First-principles data

formula & symmetry & case & functional & remark & volume [Å³/atom] & experimental value \\
\hline
WRu$_{3}$CoSi$_{5}$ & P4mm & ε$_{biax}$ = +2.4% in the (001) plane & DFT-PBEsol & - & 12.7 & - \\
In$_{9}$SnBi$_{2}$ & P4/mmm & ε$_{biax}$ = -0.5% in the (001) plane & PET-MAD-S 1.6 (machine-learned potential) & - & 27.3 & - \\
In$_{2}$Si & Fm$\bar{3}$m & - & PET-OMat-S (machine-learned potential) & - & 26.0 & - \\
Sc6Se5 & C2/m & - & HSE12s+SOC & - & 20.9 & - \\
orthorhombic barium metasilicate & - & - & DFT-PBEsol & - & 15.8 & - \\
HfNb$_{3}$N$_{2}$ & P4mm & - & DFT-PBEsol & - & 13.4 & - \\
ZrNbSiGe & Pmmm & ε$_{biax}$ = -0.5% in the (100) plane & DFT-PBEsol & - & 16.9 & - \\
N-niobium pentoxide & - & ε$_{biax}$ = -2.4% in the (001) plane & DFT-PBEsol & doubtful: the cell isn't fully relaxed & 13.5 & unstrained Nb2O5 (C2/c): volume 11.91 Å³/atom (diffraction) \\